When platinum dibismuthide (P-3m1) is calculated with DFT (PBE), the E_form is -0.20 eV/atom. We ran DFT (PBE) on Cd2BeS2Se (P3m1) and found that its E_form is -0.62 eV/atom. We ran DFT (r2SCAN) on Ti4V3N7 (C2/m) and found that its E_form is -1.65 eV/atom. We ran revPBE on Ti3Mo3SiGe2 (P-62m) and found that its E_form is -0.50 eV/atom. When H2TaBiS6 (R3) is calculated with DFT (PBE) (remark: doubtful: it includes the strain energy of another functional's geometry), the E_form is -0.03 eV/atom. When W2Sn2SeTe7 (Pm) is calculated with rev-vdW-DF2, the E_form is -0.02 eV/atom. We ran DFT (PBE) on CrMnTe2 (Imm2) and found that its E_form is -0.07 eV/atom. We ran r2SCAN+rVV10 on Pb3STe2 (I4/mmm) (remark: doubtful: it includes the strain energy of another functional's geometry) and found that its E_form is -0.52 eV/atom. When Ge2SSe (Pm) is calculated with DFT (LDA), the E_form is -0.28 eV/atom. When rock-salt carborundum (Fm-3m) is calculated with DFT (LDA), the E_form is 0.39 eV/atom. In experiments on SiC (phase not stated), the formation enthalpy is -15 kcal/mol (298 K). When TaNbP2 (Fmm2) is calculated with rev-vdW-DF2 (remark: doubtful: it includes the strain energy of another functional's geometry), the E_form is -1.00 eV/atom. We ran MACE-MPA-0 (machine-learned potential) on YGaN2 (Cm) and found that its E_form is -0.92 eV/atom. We ran SevenNet-0 (machine-learned potential) on SnGe2Si3N8 (C2) and found that its E_form is -0.44 eV/atom. When PbSn4Se5 (I4/mmm) is calculated with SCAN, the E_form is -0.42 eV/atom. We ran DFT (PBE) on magnesium metasilicate (R32) (remark: doubtful: it includes the strain energy of another functional's geometry) and found that its E_form is -2.58 eV/atom. When MgSiO3 (enstatite, Pbca) is measured, the formation enthalpy is -1547.8 kJ/mol (298 K). We ran PBE+U on beta-calcium chromite and found that its E_form is -2.70 eV/atom. In the lab, it shows a formation enthalpy of -1830 kJ/mol, or -2.71 eV/atom (298 K, thermochemical tables). We ran SevenNet-l3i5 (machine-learned potential) on CaCdF4 (Cmmm) and found that its E_form is -3.09 eV/atom. We ran SCAN on K2SbNbO6 (P4/mmm) (remark: doubtful: it includes the strain energy of another functional's geometry) and found that its E_form is -2.31 eV/atom. When TaW3S4Se4 (P3m1) is calculated with PBE+D3(BJ), the E_form is -0.79 eV/atom. We ran DFT (PBE) on Tl2CuInCl6 (P-3m1) and found that its E_form is -0.94 eV/atom. When InBAl4N6 (P3m1) is calculated with PET-MAD-S 1.6 (machine-learned potential), the E_form is -1.07 eV/atom. When LiCuSb (P63mc) is calculated with PBE+D3 (remark: doubtful: it includes the strain energy of another functional's geometry), the E_form is -0.31 eV/atom. We ran RPBE on Ta3NbCo8 (R3m) (spins ferromagnetic) (remark: doubtful: it includes the strain energy of another functional's geometry) and found that its E_form is -0.17 eV/atom. We ran DFT (r2SCAN) on ScAsO4 (I-4) (remark: doubtful: it includes the strain energy of another functional's geometry) and found that its E_form is -2.29 eV/atom. We ran AM05 on Ta3WSi2 (C2) and found that its E_form is -0.53 eV/atom. When NiRu2 (P-3m1) is calculated with DFT (LDA), the E_form is 0.16 eV/atom. When Pd2NiSi6 (Immm) is calculated with DFT (LDA), the E_form is -0.34 eV/atom. We ran DFT (LDA) on Pb5SnS4Se2 (P1) (remark: doubtful: it includes the strain energy of another functional's geometry) and found that its E_form is -0.55 eV/atom. We ran r2SCAN+D3(BJ)-ATM on Sn3S2Se4 (C2/m) and found that its E_form is -0.49 eV/atom. We ran MACE-MPA-0+D3(BJ) (machine-learned potential) on Sn2CO6 (C222) (remark: doubtful: it relaxed to a cell whose proportions differ from the given one's by over 8%) and found that its E_form is -1.25 eV/atom. We ran optB88-vdW on Mg2LiPd3In2 (P-4m2) (remark: doubtful: it includes the strain energy of another functional's geometry) and found that its E_form is -0.59 eV/atom. We ran revTPSS on FeSe2 (Pa-3) (remark: doubtful: it includes the strain energy of another functional's geometry) and found that its E_form is -0.36 eV/atom. Measurements on FeSe2 (Pnnm) find a formation enthalpy of -109 kJ/mol (give or take 0.052, at 298 K).